Simulation summary

HSE06@PBE predicts that the (100) surface of beta-Ga2O3 (space group C2/m) (17.9 Å film) has an electron affinity of 4.43 eV. Experimentally, the (100) surface of Ga2O3 (C2/m) has an electron affinity of 4 eV (single crystal, (100) face, photoemission spectroscopy).
r2SCAN predicts that the point defect V_Pd⁰ in tetragonal Pd₂LaGe₂ (space group I4/mmm, No. 139) (25-atom cell) has a N(E) within ~0.4 eV of E_F of 0.541 states/eV per atom.
PBEsol gives the (100) surface of ZrO2 (space group P42/nmc) (7.2 Å film) a calculated direct band gap of 3.458 eV. Experimentally, ZrO2 (tetragonal, P42/nmc) has a smallest direct gap of 5.87 eV (film, nanostructure, 5 nm layers in Al2O3 nanolaminate, Al2O3 absorption subtracted, optical transmission and reflection).
WC gives the monoclinic PbSnSTe(010) surface (space group Cm, No. 8) (4.4 Å film) a calculated direct band gap of 1.427 eV.
LDA gives an ultrathin sheet of orthorhombic GeS (space group Pnma, No. 62) (2 layers) a calculated bandgap of 1.35 eV. Experimentally, GeS (Pnma) has a band gap of 1.6 eV (nanostructure, 60 layers, absorption edge).
vdW-DF2 gives monoclinic ordered Hf₀.₅Zr₀.₅O₂ (space group P2₁/c, No. 14) a calculated bandgap of 3.69 eV.
PBE gives Ga substituting for Pb in PbSiGe2 (space group R3m) (14.3% Ga) a N(E) within ~0.4 eV of E_F of 0.167 states/eV per atom.
PBEsol gives the point defect Cr_Te⁰ (site 2 of 4) in a sheet of Cr₂VSeSTe₄ (27-atom cell, from the pure elements) (remark: not the ground state; doubtful) an energy of formation of 2.29 eV.
PET-OMat-S (machine-learned potential) gives Co3Ni2Si10 (space group C2/m) an E_f of -0.44 eV atom⁻¹.
r2SCAN predicts that a neutral O vacancy (site 4 of 6) in Hf3ZrO8 (space group Pmm2) (24-atom cell, from the pure elements) (remark: doubtful: it includes the strain energy of another functional's geometry) has an energy of formation of 6.42 eV.
MACE-MPA-0 (machine-learned potential) predicts that the point defect Tl_Si (site 2 of 2) in orthorhombic NiSi₃P₄ (space group Fmm2, No. 42) (under +0.75% of biaxial strain in the (110) plane, 1 in 12) has a ΔE_sub of 1.40 eV.
SevenNet-l3i5 (machine-learned potential) predicts that Al2CTe (space group R3m) has a second-order elastic constant C44 of 13.01 GPa.
PBE+D3 predicts that the point defect Hᵢ⁰ in rhombohedral AlCuTe₂ (space group R3̄m, No. 166) (28-atom cell, from the pure elements) (remark: doubtful: it includes the strain energy of another functional's geometry) has an energy of formation of 0.88 eV.
LDA predicts that an ultrathin sheet of rhombohedral BiSnSbTe₄ (space group R3m, No. 160) (1 layer) (remark: doubtful) has an electron affinity of 4.53 eV.
PET-OMAD-S (machine-learned potential) gives ZnCdAl4Se8 (space group C2) a K_0 of 38 GPa.
PBEsol gives hexagonal AgCl (space group P6₃mc, No. 186) a calculated bandgap of 1.05 eV. In the lab, AgCl (Fm-3m) shows a band gap of 3.2 eV (indirect).
rVV10 gives Pb substituting for In in LuAu2In (space group Fm-3m) (1 in 8) (remark: doubtful: it includes the strain energy of another functional's geometry) a ΔE_sub of 0.58 eV.
LDA predicts that the trigonal ZnMg₂O₃(101̄0) surface (space group P3̄m1, No. 164) (10.3 Å film) has an ionization potential of 4.18 eV.
PBEsol gives the point defect Al_In⁰ (site 2 of 4) in monoclinic AlIn₄PAs₄ (space group Cm, No. 8) (30-atom cell, from the pure elements) an energy of formation of -0.46 eV.
SevenNet-l3i5 (machine-learned potential) gives the tetragonal NiRu(110) surface (space group P4/mmm, No. 123) (10.9 Å film) an E_surf of 2.26 J/m2.
PBE predicts that Co5NiP3 (space group Amm2) has a N(E) within ~0.4 eV of E_F of 0.888 states/eV per atom, a near-E_F spin polarization of -51.25 %, a maximum spin magnetic moment on a single atom of 0.741 Bohr magnetons and an energy relative to the composition-weighted average of Ni₂P and Co₂P in their P6̄2m forms of -1.418 meV per atom.
PBE gives Ta3Al5 (space group Pmmm) (under +1.2% of biaxial strain in the (010) plane) a cell length a of 3.909 Å, a unit-cell edge length b of 4.038 Å and a unit cell dimension c of 8.397 Å.
rVV10 predicts that Ta substituting for Nb in NbMoSe2Te2 (space group P-6m2) (1 in 4) (remark: doubtful) has a N(E) within ~0.4 eV of E_F of 0.464 states/eV per atom.
PBE+D3(BJ) predicts that an ultrathin sheet of rhombohedral InSbTe₃ (space group R3m, No. 160) (3 layers) has a cleavage energy E_cl of 0.49 J/m2.
LDA gives cubic Ga₃AlLi₄C₄ (space group P4̄3m, No. 215) an energy relative to the composition-weighted average of LiGaC and LiAlC in their F4̄3m forms of 1.057 meV per atom.
PBE+D3(BJ) gives the trigonal Al₃Cu₂(101̄0) surface (space group P3̄m1, No. 164) (7.2 Å film) (remark: doubtful: it includes the strain energy of another functional's geometry) an E_surf of 1.90 J/m2.
WC gives the point defect Li_Mg in a sheet of MgH₂O₂ (1 in 7) an E_vac − E_F of 4.40 eV.
optB88-vdW gives the point defect V_Ge⁰ (site 2 of 4) in orthorhombic ordered Si₀.₃₇₅Ge₀.₆₂₅ (space group Pmm2, No. 25) (under +0.75% of biaxial strain in the (100) plane ({110} on the underlying cubic axes), 32-atom cell, Ge-rich) (remark: doubtful: it includes the strain energy of another functional's geometry) an energy of formation of 1.99 eV.
PBEsol predicts that D0a Ni₃Nb has a N(E) within ~0.2 eV of E_F of 0.644 states/eV per atom.
PET-MAD-S 1.6 (machine-learned potential) gives the point defect V_Ge⁰ (4-fold site) in gamma-Ge₃N₄ (28-atom cell, N-rich) an energy of formation of 8.24 eV.
LDA gives the monoclinic Al₆Cu(100) surface (space group C2/m, No. 12) (16.8 Å film) an E_vac − E_F of 4.28 eV.
LDA predicts that an ultrathin sheet of hexagonal NbSe₂ (space group P6₃/mmc, No. 194) (3 layers) has an E_vac − E_F of 5.86 eV. In experiments on NbSe2 (P63/mmc), the work function is 5.9 eV.